Calculated properties

Mg2Zr3S6 (C2/m)
functional: DFT (r2SCAN)
volume: 19 Å³/atom

hexagonal Li3P (P63/mmc)
functional: r2SCAN+rVV10
volume: 15 Å³/atom
experimental value: volume = 14.63 Å³/atom (167 K, diffraction)